Q: What does ensemble Monte Carlo (on r2SCAN's valleys corrected by HSE06) give for γ-lithium metaborate (bands: hse06, direction: fastest, kelvin: 300, field: 100, length: 50)?
A: The peak electron drift velocity is 2.30 10⁷ cm/s, the electric field to reach 90% of the maximum electron drift velocity is 860 kV/cm, the field strength at which the electron drift velocity v_d peaks is 1200 kV/cm, the electron velocity roll-off from the peak field E_p to 2E_p is 26 %, the electron drift velocity v_d at E = 100 kV/cm is 1.03 10⁷ cm/s and the ensemble-averaged electron energy at a field strength of 100 kV/cm is 0.057 eV.

Task: estimate the r2SCAN meta-GGA result for WMn3B4 [Pm].
Answer: bulk modulus B 255 GPa

Task: estimate the r2SCAN, from the Fermi surface result for BiO2 (dibismuth tetroxide) [Fm-3m].
Answer: mean plasma frequency 3.49 eV

Task: estimate the DD-r2SCANH with spin-orbit coupling result for Bi2S3 (bismuth trisulfide) [C2/m].
Answer: computed band gap E_g 1.33 eV
In experiments on Bi2S3 (Pnma), the band gap is 1.3 eV (298 K).

Q: What does the Bethe-Salpeter equation (on r2SCAN's bands) give for rhombohedral neodymium aluminum oxide?
A: The BSE binding energy of the lowest singlet exciton is 0.374 eV, the energy difference ΔE between the first non-dark singlet state and the lowest singlet state is 374 meV and the E(S_1) − E(T_1) is 27.4 meV.

Q: What does HSE06 hybrid DFT give for NaGe3O [R-3m]?
A: The computed minimum vertical gap between the valence and conduction bands is 0.62 eV.

Task: estimate the r2SCAN+rVV10 result for Sn2Ge3Te3SeS [R3m].
Answer: formation energy per atom -0.19 eV per atom

Q: What does r2SCAN meta-GGA give for ZnGa2GeN4 [Pmn21]?
A: The lattice thermal conductivity along the most conductive direction at 300 K (BTE, r2SCAN) is 97.24 W m-1 K-1.

Task: estimate the r2SCAN meta-GGA result for TaS2 (tantalum disulphide) [P6_3/mmc].
Answer: formation energy per atom -1.20 eV per atom
Measurements on TaS2 (P63/mmc) find a formation enthalpy of -354 kJ/mol (powder, Kubaschewski's thermochemical tables).

Q: What does r2SCAN meta-GGA give for NdZn4Ge [P-6m2]?
A: The density is 7.37 g cm⁻³ and the N(E_F) is 0.431 per eV per atom.

Q: What does Meep, on r2SCAN give for IrGe [Pnma] (gap: HSE06)?
A: The mask-induced best-focus difference between two pitches is 5.0 nm and the contrast for dense lines and spaces on the mask is 96.3 %.

Q: What does PBE0, of the electrons alone, at long wavelengths give for Ba4Ca2Si6O12(CN2)3N2 [P-1]?
A: The index of refraction (n) is 1.705 and the birefringence magnitude is 0.136.